With DFT (r2SCAN), we obtain for Ga2MgSiN4 [#121] (remark: without LO-TO splitting) a highest phonon wavenumber at q = 0 (without LO–TO splitting) of 808 cm^-1.

With DFT (r2SCAN), we obtain for NaBaIrH6 [F-43m] a √⟨u²⟩ per Cartesian component for Na at 298 K of 0.187 angstrom, a √⟨u²⟩ per Cartesian component for Ba at 298 K of 0.110 angstrom, a √⟨u²⟩ per Cartesian component for Ir at 298 K of 0.108 angstrom and a √⟨u²⟩ per Cartesian component for H at 298 K of 0.183 angstrom.

Calculations on V4SrFr2O12 [#123] with r2SCAN+U yield a √⟨u²⟩ per Cartesian component for Fr at 298 K of 0.122 angstrom, a √⟨u²⟩ per Cartesian component for Sr at 298 K of 0.096 angstrom, a √⟨u²⟩ per Cartesian component for V at 298 K of 0.089 angstrom and a √⟨u²⟩ per Cartesian component for O at 298 K of 0.138 angstrom.

With r2SCAN+SOC, we obtain for MgBe2As2 [P-3m1] (remark: The undoped crystal's own electrons and holes change the coefficient by 10 μV/K or more up to 10¹⁸ per cm³ at 900 K, and the second set's often at heavier doping and lower temperature too. Those values hang on the gap, and on giving electrons and holes the same relaxation time. r2SCAN usually makes a gap too narrow. HSE06 gives these bands a gap of 0.84 eV) an intrinsic a-axis conductivity normalised by the relaxation time τ at 600 K of 0.0026 ×10¹⁸ per Ω m s, an intrinsic a-axis conductivity normalised by the relaxation time τ at 900 K of 0.057 ×10¹⁸ per Ω m s, a ratio of c-axis electrical conductivity to relaxation time at 600 K without doping of 0.0026 ×10¹⁸ per Ω m s and a ratio of c-axis electrical conductivity to relaxation time at 900 K without doping of 0.059 ×10¹⁸ per Ω m s.

With HSE06+SOC, we obtain for electrons in Cu2Al2Te3Se [C2] a peak relaxation-time-normalized power factor at 300 K of 9.8 ×10¹⁰ W/(m K² s), a peak relaxation-time-normalized power factor at 600 K of 34 ×10¹⁰ W/(m K² s) and a peak relaxation-time-normalized power factor at 900 K of 63 ×10¹⁰ W/(m K² s).

With DFT (r2SCAN), we obtain for AgAlGeO4 [I-4] (remark: signs depend on the cell's orientation) a piezoelectric modulus e14 of -0.21 C m⁻², a piezoelectric modulus e15 of -0.14 C m⁻², a piezoelectric modulus e31 of -0.35 C m⁻² and a piezoelectric modulus e36 of -0.24 C m⁻².

With DFT (r2SCAN), we obtain for GaNbO4 (gallium niobate) [#12] (at 300 K) a lattice contribution to the thermal conductivity of 9.3 W/(m K), a κ_L (isotopically pure) of 9.3 W/(m K), a lattice thermal conductivity at a crystallite size of 100 nm of 5.4 W/(m K), a lattice thermal diffusivity α_L of 3.7 mm²/s, an isochoric heat capacity per unit volume of 2.48 MJ/(m³ K) and a heat-capacity-weighted anharmonic linewidth (% of frequency) of 2.3.

With DFT (r2SCAN), we obtain for Zn2TiO4 [Imma] a volume of 10.8 Å³/atom. Experiment gives Zn2TiO4 (P4322) a volume of 10.81 Å³/atom (diffraction).

Calculations on ZnBeSe2 [Pmn21] with DFT (r2SCAN) yield a specific heat at constant volume at 298 K of 0.378 J/g·K.

Calculations on free holes in Bi2YLi3 [#164] with r2SCAN+SOC (remark: The undoped crystal's own electrons and holes change the coefficient by 10 μV/K or more up to 10²⁰ per cm³ at 300 K, up to 10²⁰ at 600 K and up to 10²⁰ at 900 K, and the second set's often at heavier doping and lower temperature too. Those values, of which some even have their sign reversed, hang on the overlap, and on giving electrons and holes the same relaxation time. r2SCAN can close a real gap. HSE06 gives these bands no gap) yield a Seebeck coefficient S at T = 900 K and doping concentration 1e+18 cm⁻³ of -24 uV/K, a Seebeck coefficient S at T = 900 K and doping concentration 1e+19 cm⁻³ of -22 uV/K, a Seebeck coefficient S at T = 900 K and doping concentration 1e+20 cm⁻³ of -5 uV/K and a Seebeck coefficient S at T = 900 K and doping concentration 1e+21 cm⁻³ of 44 uV/K.

Calculations on PdO2 [R-3m] with r2SCAN+rVV10 yield an avg. on-site spring constant k of Pd of 597 N/m and an avg. on-site spring constant k of O of 250 N/m.

Calculations on CaZn2Si2O7·H2O [Aea2] with DFT (r2SCAN) yield a heat of formation of -2.36 eV per atom.